Simulation summary

trigonal InScN2 (P3m1, No. 156) was studied in PET-OMAD-S+D3(BJ) (machine-learned potential), where its modulus of rigidity (Hill average) equals 43.68 GPa, its modulus of elasticity (Hill average) equals 119.0 GPa, its C11 equals 224.6 GPa, its C12 equals 130.1 GPa, its C13 equals 112.6 GPa and its C33 equals 162.0 GPa.
AlGaO3 (Cm) was studied in HSE06@PBE, where its calculated minimum direct band gap equals 4.876 eV. Experiment gives AlGaO3 (alloy, R-3c) a band gap of 6.45 eV (film, XPS energy-loss onset).
tetragonal In2PAs (P-4m2, No. 115) was studied in GW (G0W0 from PBE), where its calculated band gap equals 0.6 eV.
Within PET-OMat-S (machine-learned potential), Al7Te10 (R32) (+1% biaxial strain in the (10-10) plane, other dimensions held) is found to have a total energy per atom referenced to zero strain of 0.783 meV atom⁻¹ and a half-trace of the in-plane stress tensor (compression negative) of 0.336 GPa.
Within PBEsol, orthorhombic ZrPbO3 (Pnma, No. 62) (remark: doubtful) is found to have a directionally averaged hole effective mass (harmonic mean) of 0.765 m0.
Within PET-OMat-S (machine-learned potential), HfPb (Pm-3m) (remark: without LO-TO splitting) is found to have a maximum zone-center phonon frequency (no LO-TO splitting) of 105 cm-1.
Within PBE, HfNb2CN2 (P3m1) (-1% biaxial strain in the (11-20) plane) is found to have a density of states within about 0.2 eV of the Fermi energy of 0.408 states/eV per atom.
Within LDA+SOC, tetragonal WSi2 (I4/mmm) (+1.2% uniaxial strain along [110]) is found to have a density of states within about 0.2 eV of the Fermi energy of 0.087 states/eV per atom.
Within PET-OMat-S (machine-learned potential), tetragonal GaSc5Y2N8 (P4/mmm, No. 123) is found to have a lowest q = 0 optical phonon frequency ν_opt (minus sign if imaginary) of -149.3 cm-1.
tetragonal AlSc2YN4 (I-4m2, No. 119) (+0.75% biaxial strain in the (001) plane) was studied in PET-OMat-S (machine-learned potential), where its total energy per atom referenced to zero strain equals 1.490 meV atom⁻¹ and its half-trace of the in-plane stress tensor (compression negative) equals 2.648 GPa.
cubic TiAlPbLaO6 (F-43m, No. 216) was studied in PBE, where its average electron effective mass equals 1.50 m0.
Within PBE, tetragonal PbHfCd2O6 (I4/m, No. 87) is found to have a calculated band gap of 0.6 eV.
Within r2SCAN, monoclinic Zn2Li4SiGeO8 (Pm, No. 6) (remark: doubtful: it includes the strain energy of another functional's geometry) is found to have an E_form of -2.3 eV/atom.
Within PBEsol, orthorhombic CaSrAsI (Pmm2, No. 25) (remark: doubtful) is found to have an average high-frequency dielectric constant of 5.044 and a direction-averaged n(0) of 2.246.
monoclinic Mo2W2S5Se3 (Cm, No. 8) (+2.25% shear strain between [001] and [010]) was studied in PBE+D3(BJ), where its directionally averaged hole effective mass (harmonic mean) equals 0.767 m0, its total energy per atom referenced to zero strain equals 2.503 meV atom⁻¹ and its shear stress equals 1.947 GPa.
A nanosheet of MgH2O2 was studied in PBEsol, where its lattice parameter a equals 3.149 Å and its thickness between the outermost atoms equals 3.994 Å.
Within rVV10, hexagonal GaS (P6_3mc, No. 186) (on the lattice of GaSe) is found to have a calculated minimum direct band gap of 0.689 eV. Measurements on unstrained GaS (hexagonal, P63/mmc) find a smallest direct gap of 3.05 eV.
tetragonal NbTaK2O6 (P4/mmm, No. 123) (+3.6% shear strain between [100] and [001]) was studied in HSE06@PBE, where its calculated minimum direct band gap equals 3.830 eV.
hexagonal SnIn2NiO6 (P-6m2, No. 187) (+2.4% biaxial strain in the (0001) plane) was studied in PET-OMat-S (machine-learned potential), where its volume equals 13 A^3/atom.
cubic SnRbBr3 (Pm-3m, No. 221) (+1% biaxial strain in the (111) plane) was studied in PBE0, where its calculated band gap equals 2.1 eV.
monoclinic Cu7AgO4 (C2/m, No. 12) was studied in PBEsol, where its volume equals 13 A^3/atom.
Within PW91, trigonal HgGeBi2 (P3m1, No. 156) (on the lattice of HgSiBi2) is found to have a density of states within about 0.2 eV of the Fermi energy of 0.494 states/eV per atom and a Fermi velocity averaged over the Fermi surface of 4.673 10⁵ m/s.
trigonal Mg2Br3I (P3m1, No. 156) (at 1 GPa) was studied in vdW-DF-cx, where its calculated band gap equals 3.2 eV.
tetragonal Li2NaF3 (I4/mmm, No. 139) (+1% uniaxial strain along [001]) was studied in SevenNet-l3i5 (machine-learned potential), where its total energy per atom referenced to zero strain equals 0.256 meV atom⁻¹ and its σ (uniaxial, tension positive) equals 0.783 GPa.
Within PBEsol, trigonal Al2GaSb3 (P3m1, No. 156) (at 4 GPa) is found to have a calculated band gap of 0.8 eV.
Within SCAN, Ti2SiGe3 (Cm) (remark: doubtful: it includes the strain energy of another functional's geometry) is found to have an E_form of -0.1 eV/atom.
Within PBE, tetragonal SnRuSrBaO6 (I-4, No. 82) is found to have a density of states within about 0.2 eV of the Fermi energy of 0.396 states/eV per atom, a DOS spin polarization near E_F of -98.45 % and a maximum atom-resolved spin moment of 1.068 Bohr magnetons.
GaAlNP (Pmm2) was studied in PBE, where its E_form equals -0.5 eV/atom.
Within AM05, Si8CGe7 (C2) (+1.5% biaxial strain in the (001) plane) is found to have a calculated band gap of 0.2 eV.
Within GFN1-xTB (tight binding), 4H-Ge is found to have a volume of 24 A^3/atom. In the lab, Ge (Fd-3m) shows a volume of 22.64 Å³/atom (298 K, diffraction).
Within PBE+D3(BJ), hexagonal ZrWS4 (P-6m2, No. 187) is found to have a volume of 19 A^3/atom.
trigonal Mo4SSe4Te3 (P3m1, No. 156) (+1% biaxial strain in the (0001) plane) was studied in r²SCAN+rVV10, where its calculated band gap equals 0.0 eV.